Computed values

Q: What does vdW-DF2 give for orthorhombic CaTiO3 (space group Pnma)?
A: The average volume per atom is 11.9 Å³/atom.
In the lab, it shows a volume of 11.18 Å³/atom (298 K, diffraction).

Q: What does AM05 give for Ti2PdNiZn2In2 (space group P-4m2)?
A: The average volume per atom is 15.4 Å³/atom.